antifluorite Mg2Ge (Fm-3m, #225) by vdW-DF-cx => theoretical band gap 0.16 eV [measured: band gap = 0.54 eV (antifluorite, 298 K, indirect)]
K3CdB5O10 (P21/c, #14) by HSE06+D3 => theoretical band gap 5.75 eV
La2Zr2O7 (Fd-3m) by optB88-vdW => theoretical band gap 4.02 eV
Mg2Si (Fm-3m, #225), on the r2SCAN structure by r2SCANh => theoretical band gap 0.78 eV [measured: band gap = 0.77 eV (antifluorite, 0 K, indirect)]
aragonite-type PbCO3 by HSE06, corrected for spin-orbit coupling => theoretical band gap 4.60 eV [measured: band gap = 4.4 eV]
K3Cu3Th2S7 (Cmcm, #63) by optB88-vdW => theoretical band gap 1.45 eV [measured: optical gap = 2.49 eV (at an unstated temperature, by optical spectroscopy)]
AgIO3 (Pca21, #29) by HSE06 hybrid DFT => theoretical band gap 4.07 eV [measured: band gap = 3.4 eV (approximate value)]
NaIn(TeO3)2 (Pbca, #61) by r2SCAN, corrected for spin-orbit coupling => theoretical band gap 3.51 eV
Pb3(B3O7)(NO3) (Pnma), on the r2SCAN structure by an optimally tuned hybrid with spin-orbit coupling => theoretical band gap 5.43 eV
celestine (SrSO4) by HSE06+D3 => theoretical band gap 8.29 eV
K2PdSe10 (Pbam, #55), on the r2SCAN+rVV10 structure by DD-r2SCANH with r2SCAN's spin-orbit coupling => theoretical band gap 1.78 eV
InBr (Cmcm, #63) by HSE06+D3 => theoretical band gap 1.23 eV [measured: band gap = 2.13 eV (an indirect exciton gap, at 2 K, by wavelength-modulated absorption, on a single crystal)]
AgAuTe4 (P2/c, #13) by r2SCANh => theoretical band gap 0.25 eV [measured: band gap = 0 eV (metallic, no gap)]
monoclinic KClO3 (P21/m, #11) by vdW-DF3-opt2 => theoretical band gap 5.30 eV [measured: band gap = 8.0 eV (reflection and photoemission yield spectra)]
orthorhombic perovskite LaGaO3, on the r2SCAN structure by HSE06 hybrid DFT => theoretical band gap 5.41 eV [measured: band gap = 4.4 eV]
cubic VO, on the r2SCAN+U structure by B3LYP => theoretical band gap 3.50 eV